Compound	Symmetry	Case	Theory	Result	lab value
zinc-blende gallium phosphide	F-43m, cubic	-	GFN1-xTB (tight binding)	Hill shear modulus 39.64 GPa; polycrystalline Young's modulus (Hill) 99.69 GPa; elastic modulus C11 105.5 GPa; elastic modulus C12 50.07 GPa; elastic modulus C44 50.38 GPa; Voigt-Reuss-Hill Poisson ratio ν_VRH 0.258	shear modulus 56.5 GPa, Young's modulus 140 GPa, C11 140.5 GPa (quoted from Yogurtcu et al. 1981), C12 62.6 GPa (single crystal, Brillouin scattering), C44 70 GPa, Poisson's ratio 0.31 (single crystal)
GaAlSb2	Cm, monoclinic	+1.6% strain applied along the [001] axis	PBE	orientationally averaged effective hole mass (harmonic average) 0.134 m_0	-